Calculated properties

Na-Au compound NaAu₂ (Fd-3m, No. 227), -0.5% (001) biaxial strain by GGA-PBEsol → density of states at the Fermi level 0.237 states/eV per atom, mean in-plane stress σ∥ (positive = tensile) -0.494 GPa
CdZn5S5Se (P3m1), +2% biaxial strain in the (11-20) plane by MACE-MPA-0 (machine-learned potential) → average volume per atom 22.3 Å3/atom
double perovskite Ca₂TiSiO₆ by GGA-PBE → lattice parameter along the a axis 7.481 Å, crystallographic density Dx 3.999 g/cm^3, average distance from each atom to its closest neighbor 1.979 Å [expt.: a = 7.41 Å (diffraction)]
Y₃In₄AlN₈ (yttrium indium aluminum nitride) (C222, No. 21), under uniaxial strain of +1.5% in the [100] direction by GGA-PBEsol → lattice parameter along the a axis 6.738 Å, unit cell dimension b 9.166 Å, c lattice constant 6.660 Å, crystallographic density Dx 6.984 g/cm^3, average distance from each atom to its closest neighbor 2.241 Å, shortest Al–neighbor distance in the first coordination shell 2.086 Å
Ge (I4/mmm), started as Immm by RPBE → average DOS within approximately ±0.4 eV of the Fermi level 0.455 states/eV per atom
BiSbTe3 (R3m), at 4.5 GPa by optB86b-vdW (remark: doubtful: the gap is so narrow that the bands may be crossed or inverted) → calculated Eg (direct) 0.023 eV
H1 Ni1 O2 (Cmcm, No. 63) by PET-OMat-S (machine-learned potential) → average volume per atom 8.3 Å3/atom
Lu₂ScAlO₆ (lutetium scandium aluminum oxide) (R-3, No. 148), R-3 configuration, 64% heteroatomic pairs by MACE-MPA-0 (machine-learned potential) → energy relative to the R-3 ordering with 73% unlike pairs 30.29 meV/atom
3C-SiC (F-43m) by r²SCAN → VRH shear modulus G 204.4 GPa, Hill-averaged Young's modulus 471.8 GPa, energy per atom referenced to the P63mc structure 0.15 meV/atom, Poisson's ratio νH in the Hill approximation 0.154, empirical Vickers hardness estimate 30.87 GPa [expt.: shear modulus 168 GPa (β, single crystal, unrelaxed, resolved on {111}<110> slip system, from measured elastic constants), Young's modulus 400 GPa (β, ceramic), Poisson's ratio 0.19 (β), microindentation hardness 25.5 GPa (β)]
Cs₃LuBr₆ (cesium lutetium bromide) (Fm-3m, No. 225) by r²SCAN → electron band mass 0.39 m_0
Nb₄VN₅ (niobium vanadium nitride) (P-6m2, No. 187), +2% (0001) biaxial strain by LDA → average DOS within approximately ±0.2 eV of the Fermi level 0.166 states/eV per atom, strain energy per atom 18.86 meV/atom, mean in-plane stress σ∥ (positive = tensile) 14.61 GPa
V₂S₅ (vanadium sulfide) (I4/mmm, No. 139) by GGA-PBE → E_form -0.36 eV atom⁻¹
LiCuBr2 (P-4m2), +1.5% biaxial strain in the (001) plane, other dimensions held by PBE+D3(BJ) → calculated Eg (direct) 1.805 eV
Co7 Ge3 Si3 Ti4 (R3m, No. 160), -3% (0001) biaxial strain by GGA-PBEsol → strain energy per atom 32.13 meV/atom, mean in-plane stress σ∥ (positive = tensile) -14.58 GPa
BiAlSe₃ (bismuth aluminum selenide) (R-3c, No. 167), at the lattice parameters of YAlSe₃ by GGA-PBEsol (remark: doubtful) → average DOS within approximately ±0.2 eV of the Fermi level 0.117 states/eV per atom
Tl₃Cu₅O₄ (thallium copper oxide) (Cm, No. 8) by MACE-MPA-0 (machine-learned potential) (remark: without LO-TO splitting) → highest Γ-point phonon frequency 595 1/cm
B2 CuPd, +2% (001) biaxial strain by MEAM (force field) (remark: without LO-TO splitting) → highest Γ-point phonon frequency 176 1/cm
Ta-Co-Cu compound TaCoCu (Imma, No. 74) by r2SCAN+rVV10 (remark: doubtful: it includes the strain energy of another functional's geometry) → E_form 0.05 eV atom⁻¹
alpha-CaAlF₅, sheared by +3% between the [001] and [010] axes by PBE+D3(BJ) → electron band mass 0.57 m_0
Ni₂Ge (nickel germanide) (P6₃/mmc, No. 194) by revPBE (remark: doubtful: it includes the strain energy of another functional's geometry) → E_form -0.25 eV atom⁻¹ [expt.: Ni2Ge (Pnma): formation enthalpy -111 kJ/mol, or -0.383 eV/atom]
Mo1 Re1 S2 Se2 (P-6m2, No. 187), +3.6% (0001) biaxial strain by r²SCAN → average DOS within approximately ±0.2 eV of the Fermi level 0.611 states/eV per atom
Si1 Sn1 (Imm2, No. 44) by r²SCAN (remark: without LO-TO splitting) → highest Γ-point phonon frequency 433 1/cm
Fe-Co-Ni compound Fe₂CoNi (I-4m2, No. 119) by GGA-PBE → average DOS within approximately ±0.2 eV of the Fermi level 0.850 states/eV per atom, ⟨vF⟩ 2.882 10⁵ m/s, spin polarisation of the electronic states near the Fermi level -43.29 %, largest local spin magnetic moment μ_spin 2.536 μB
Li-Al compound LiAl (Fd-3m, No. 227), at the lattice parameters of LiIn by r²SCAN → average DOS within approximately ±0.2 eV of the Fermi level 0.178 states/eV per atom, ⟨vF⟩ 5.669 10⁵ m/s
Hf1 P2 S6 (Fdd2, No. 43) by LDA (remark: doubtful) → electron band mass 1.70 m_0
As1 B2 Sb1 (P3m1, No. 156), -2.4% (0001) biaxial strain by GGA-PBE → lattice parameter along the a axis 3.467 Å, c lattice constant 5.905 Å, crystallographic density Dx 5.897 g/cm^3, average distance from each atom to its closest neighbor 2.112 Å, shortest As–neighbor distance in the first coordination shell 2.078 Å, first-shell As bond distance (max.) 2.115 Å
Au4AgPdSn2 (R3m) by PET-OMat-S (machine-learned potential) → E_form -0.13 eV atom⁻¹
Zn2SSe (P3m1), -4.5% biaxial strain in the (0001) plane by GGA-PBE → electron band mass 0.14 m_0
InAg7O4 (C2/m) by AM05 → calculated E_gap 0.00 eV
Rb₂AgSb (rubidium silver antimonide) (Cmcm, No. 63), +1.6% biaxial strain in (100), no Poisson relaxation by GGA-PBEsol → average distance from each atom to its closest neighbor 3.193 Å, shortest Ag–neighbor distance in the first coordination shell 2.684 Å, first-shell Ag bond distance (max.) 2.684 Å
Co1 Li1 O6 Si2 (Cc, No. 9) by PBE+U → largest local spin magnetic moment μ_spin 3.070 μB
C1 N2 Nb1 Ta2 (Pm, No. 6) by GGA-PBEsol → lattice parameter along the a axis 5.170 Å, unit cell dimension b 2.909 Å, c lattice constant 5.253 Å, crystallographic density Dx 11.94 g/cm^3, average distance from each atom to its closest neighbor 2.082 Å, conventional-cell β 119.4 deg